Simulation summary

Formula  Space group  System  Theory  Result  measured
HfWC2  R-3m, rhombohedral  (11-20) biaxial strain, ε = +2.4%  r²SCAN  length of lattice vector a 3.212 Å; unit cell dimension c 15.93 Å; calculated density 13.78 g cm⁻³; average nearest-neighbor distance 2.234 Å; shortest bond length from W to its first coordination sphere 2.215 Å; longest W bond length in the first coordination shell 2.260 Å  -
BiSbSe3  -  2D sheet  PBEsol  length of lattice vector a 4.049 Å; average nearest-neighbor distance 2.844 Å; thickness between the outermost atoms 6.917 Å  -
ZnCd2WN4  Pc, monoclinic  (001) biaxial strain, ε = -0.75%  r²SCAN  length of lattice vector a 5.571 Å; lattice constant b 5.840 Å; unit cell dimension c 8.900 Å; calculated density 7.758 g cm⁻³; average nearest-neighbor distance 1.988 Å; shortest bond length from W to its first coordination sphere 1.864 Å  -
Ag4Cu3Al  Pmm2, orthorhombic  (100) biaxial strain, ε = +2%  r²SCAN  length of lattice vector a 2.793 Å; lattice constant b 9.029 Å; unit cell dimension c 4.814 Å; calculated density 8.879 g cm⁻³; average nearest-neighbor distance 2.665 Å; shortest bond length from Ag to its first coordination sphere 2.690 Å  -
InAlPSb  Pmm2, orthorhombic  (001) biaxial strain, ε = +1%  PBE  length of lattice vector a 4.289 Å; lattice constant b 4.358 Å; unit cell dimension c 6.010 Å; calculated density 4.354 g cm⁻³; average nearest-neighbor distance 2.557 Å; shortest bond length from Sb to its first coordination sphere 2.663 Å  -
In4AsN3  P-43m, cubic  +0.75% axial strain in the [111] direction  PBE  length of lattice vector a 5.332 Å; calculated density 6.313 g cm⁻³; average nearest-neighbor distance 2.279 Å; shortest bond length from N to its first coordination sphere 2.243 Å; longest N bond length in the first coordination shell 2.250 Å; ⟨ε_⊥⟩ -0.202 %  -
HgPb2Sn  Cm, monoclinic  under 3 GPa pressure  PBEsol  length of lattice vector a 5.965 Å; lattice constant b 3.335 Å; unit cell dimension c 10.60 Å; calculated density 11.69 g cm⁻³; average nearest-neighbor distance 3.134 Å; shortest bond length from Pb to its first coordination sphere 3.143 Å  -
sarcopside-type Ni3P2O8  -  under 6 GPa pressure  PBEsol  length of lattice vector a 5.660 Å; lattice constant b 4.605 Å; unit cell dimension c 9.897 Å; calculated density 4.715 g cm⁻³; average nearest-neighbor distance 1.649 Å; shortest bond length from P to its first coordination sphere 1.528 Å  Ni3P2O8 (P21/c): a = 5.824, b = 4.694, c = 10.101 Å (on the paper's own axes)
Zn2SnGeO6  R3  +3% biaxial strain in the (0001) plane  PBE  length of lattice vector a 5.372 Å; unit cell dimension c 13.43 Å; calculated density 6.205 g cm⁻³; average nearest-neighbor distance 1.994 Å; shortest bond length from O to its first coordination sphere 1.938 Å; longest O bond length in the first coordination shell 2.394 Å  -
HfTi3O8  C2/m, monoclinic  -  PBEsol  length of lattice vector a 9.286 Å; lattice constant b 6.044 Å; unit cell dimension c 4.665 Å; calculated density 5.710 g cm⁻³; average nearest-neighbor distance 1.962 Å; conventional unit-cell parameter β 90.39 °  -
matlockite-type SrFCl  -  -  PBEsol  length of lattice vector a 4.092 Å; unit cell dimension c 6.916 Å; calculated density 4.075 g cm⁻³; average nearest-neighbor distance 2.669 Å; shortest bond length from Cl to its first coordination sphere 3.054 Å; longest Cl bond length in the first coordination shell 3.508 Å  a = 4.126 Å (PbFCl type)
hcp Ag  P63/mmc  -  PBEsol  length of lattice vector a 2.871 Å; unit cell dimension c 4.679 Å; calculated density 10.73 g cm⁻³; average nearest-neighbor distance 2.867 Å; shortest bond length from Ag to its first coordination sphere 2.867 Å; longest Ag bond length in the first coordination shell 2.871 Å  a = 2.93, c = 4.79 Å (diffraction); Ag (Fm-3m): density 10.49 g/cm³ (at STP)